{"formula": "Zr₄TeSe₃", "sg": "Pmm2", "xc": "mBEEF", "average DOS within approximately ±0.4 eV of the Fermi level [states/eV per atom]": 0.397}
{"formula": "Rh₂NiZn₄", "sg": "I4/mmm", "case": "Au dopant on a Zn site (AuZn), 1/16 substitution", "xc": "HSE06", "average DOS within approximately ±0.4 eV of the Fermi level [states/eV per atom]": 0.197}
{"formula": "Zr₃GeO₈", "sg": "I4̄2m", "case": "Be dopant on a Ge site (BeGe), 1/4 substitution", "xc": "PBEsol", "net μ_spin per cell [μB]": 0.000, "max. atomic spin moment ms [μB]": 0.336}
{"formula": "NaCrSe₂", "sg": "R3m", "case": "(112̄0) surface, slab thickness = 9.3 Å", "xc": "PBEsol+U", "max. atomic spin moment ms [μB]": 3.545}
{"formula": "Ti₂Rh", "sg": "I4/mmm", "case": "Ca dopant on a Rh site (CaRh), x_Ca = 20%", "xc": "WC", "average DOS within approximately ±0.4 eV of the Fermi level [states/eV per atom]": 0.935}
{"formula": "MnCo₃", "sg": "I4/mmm", "case": "(100) surface, slab thickness = 3.5 Å", "xc": "HSEsol", "average DOS within approximately ±0.2 eV of the Fermi level [states/eV per atom]": 0.177, "spin polarisation of the electronic states near the Fermi level [%]": 97.88, "max. atomic spin moment ms [μB]": 4.186}
{"formula": "Fr₂RbSb", "sg": "P6₃/mmc", "case": "P dopant on a Sb site (PSb), 1/8 substitution", "xc": "r2SCAN", "a-axis lattice constant [Å]": 6.423, "cell parameter along the c axis [Å]": 12.21, "average bond length at the dopant site (11 nearest neighbors) [Å]": 3.979, "ΔV_atom/V_atom [%]": -1.981}
{"formula": "L12 Ni₃Ge", "sg": "Pm3̄m", "xc": "LDA", "average DOS within approximately ±0.4 eV of the Fermi level [states/eV per atom]": 0.699}
{"formula": "Ge₅Si₂C", "sg": "Pm", "case": "Al dopant on a Ge site (AlGe) (site 4 of 5), x_Al = 2.5%", "xc": "r2SCAN", "average DOS within approximately ±0.4 eV of the Fermi level [states/eV per atom]": 0.112}
{"formula": "HfTa₂Nb₂C₅", "sg": "R3̄m", "case": "W dopant on a Ta site (WTa), 1/8 substitution", "xc": "r2SCAN+D3(BJ)", "average DOS within approximately ±0.4 eV of the Fermi level [states/eV per atom]": 0.275}
{"formula": "LaAlGe₂", "sg": "P3̄m1", "xc": "SevenNet-0 (machine-learned potential)", "polycrystalline shear modulus in the Voigt-Reuss-Hill approximation [GPa]": 9.69, "VRH-averaged elastic modulus E [GPa]": 27.60, "C11 [GPa]": 78.36, "C12 [GPa]": 54.68, "C13 [GPa]": 49.41, "C33 [GPa]": 86.86}
{"formula": "α-CuAlBr₄", "sg": "P4̄2c", "case": "(101) surface, slab thickness = 10.0 Å", "xc": "HSE06", "theoretical direct band gap [eV]": 4.278, "experiment": "bulk CuAlBr4 (P-42c): optical gap 4.39 eV (powder, diffuse reflectance onset)"}
{"formula": "Ti₄C₂SbP", "sg": "P6̄m2", "xc": "MVS", "theoretical bandgap [eV]": 0.00}
{"formula": "CaZrP₂", "case": "(112̄0)-cut slab, thickness ≈ 9 Å, indices referred to the ordered cell, Ba substituted for the outermost Ca", "xc": "BEEF-vdW", "CBM depth below vacuum [eV]": 3.41}
{"formula": "RuIr", "sg": "P3̄m1", "case": "(101̄0) surface, slab thickness = 7.0 Å", "xc": "r2SCAN", "γ_surf [J/m^2]": 2.87}
{"formula": "Ge₅S₂Se₂Te", "sg": "Cm", "case": "(010) surface, slab thickness = 5.9 Å", "xc": "SG4", "E_vac − E_VBM [eV]": 4.60}